TmFe4C4 [No. 137] / PBE / a-axis length 4.831 Å / cell length c 6.907 Å
PbCaSn2O6 [No. 123] / PBE / a-axis length 4.095 Å / cell length c 8.194 Å / ρ 7.017 g cm⁻³ / average distance from each atom to its closest neighbor 2.208 Å / d_min(Sn–first shell) 2.027 Å / distance from tin to the furthest atom in its first coordination sphere 2.070 Å
RbSrLaTeO6 [No. 216] / PBE / a-axis length 8.623 Å / ρ 5.549 g cm⁻³ / average distance from each atom to its closest neighbor 2.217 Å / d_min(O–first shell) 1.957 Å / distance from oxygen to the furthest atom in its first coordination sphere 1.957 Å
Ba2YCu3O8 [No. 123], under biaxial strain of -3% in the (001) plane / r²SCAN / a-axis length 3.764 Å / cell length c 11.70 Å / ρ 6.834 g cm⁻³ / average distance from each atom to its closest neighbor 2.059 Å / d_min(O–first shell) 1.882 Å / distance from oxygen to the furthest atom in its first coordination sphere 2.058 Å
Si2GeC [No. 8], at a pressure of 8 GPa / PBEsol / a-axis length 12.32 Å / unit-cell edge length b 3.342 Å / cell length c 6.061 Å / ρ 4.132 g cm⁻³ / average distance from each atom to its closest neighbor 2.001 Å / d_min(Ge–first shell) 2.254 Å
ilmenite-type cadmium metastannate, uniaxially strained by +0.8% along [0001] / PBEsol / a-axis length 5.483 Å / cell length c 15.11 Å / ρ 7.068 g cm⁻³ / average distance from each atom to its closest neighbor 2.096 Å / d_min(O–first shell) 2.062 Å / distance from oxygen to the furthest atom in its first coordination sphere 2.231 Å [lab value: unstrained CdSnO3 (R-3): a = 5.453, c = 14.96 Å; unstrained CdSnO3 (perovskite type, Pnma): density = 7.615 g/cm³ (X-ray cell volume)]
TiTaMo2 [No. 123] / PBEsol / a-axis length 3.167 Å / cell length c 6.321 Å / ρ 11.02 g cm⁻³ / average distance from each atom to its closest neighbor 2.737 Å
Co6AuGe4 [No. 166] / PBE / a-axis length 5.076 Å / cell length c 19.00 Å
Li3Ni3TeO8 [R-3m], -1.6% biaxial strain in the (0001) plane / PBEsol / a-axis length 5.818 Å / cell length c 14.67 Å / ρ 5.240 g cm⁻³ / average distance from each atom to its closest neighbor 1.979 Å / d_min(Ni–first shell) 1.957 Å / distance from nickel to the furthest atom in its first coordination sphere 2.056 Å
Ge2SbAsTe5 [P3m1] / rev-vdW-DF2 / a-axis length 4.213 Å / cell length c 16.86 Å / ρ 6.280 g cm⁻³ / average distance from each atom to its closest neighbor 2.959 Å
ordered GaP0.4As0.4Sb0.2 [No. 160] / PBE / a-axis length 4.062 Å / cell length c 49.86 Å / ρ 4.770 g cm⁻³ / average distance from each atom to its closest neighbor 2.448 Å / d_min(As–first shell) 2.486 Å / distance from arsenic to the furthest atom in its first coordination sphere 2.491 Å
Cu4SiCO6 [C2], at 2 GPa / PBE / a-axis length 5.849 Å / unit-cell edge length b 11.11 Å / cell length c 5.721 Å / ρ 3.804 g cm⁻³ / average distance from each atom to its closest neighbor 1.607 Å / d_min(C–first shell) 1.277 Å
ZrTaNb2N4 [No. 25] / r²SCAN / a-axis length 3.012 Å / unit-cell edge length b 5.570 Å / cell length c 5.228 Å / ρ 9.731 g cm⁻³ / average distance from each atom to its closest neighbor 2.209 Å / d_min(Ta–first shell) 2.226 Å
MnCo7 [P4/mmm], -1% biaxial strain in the (110) plane / PBE / a-axis length 5.681 Å / cell length c 2.762 Å / ρ 8.708 g cm⁻³ / average distance from each atom to its closest neighbor 2.421 Å / d_min(Co–first shell) 2.415 Å / distance from cobalt to the furthest atom in its first coordination sphere 2.460 Å
ordered Sn0.2Ge0.1Si0.7 [No. 44] / r²SCAN / a-axis length 4.010 Å / unit-cell edge length b 4.013 Å / cell length c 28.54 Å / ρ 3.663 g cm⁻³ / average distance from each atom to its closest neighbor 2.428 Å / d_min(Si–first shell) 2.389 Å
TaNb2P3 [No. 139], at a pressure of 12 GPa / PBEsol / a-axis length 3.484 Å / cell length c 14.78 Å / ρ 8.505 g cm⁻³ / average distance from each atom to its closest neighbor 2.450 Å / d_min(P–first shell) 2.446 Å / distance from phosphorus to the furthest atom in its first coordination sphere 2.494 Å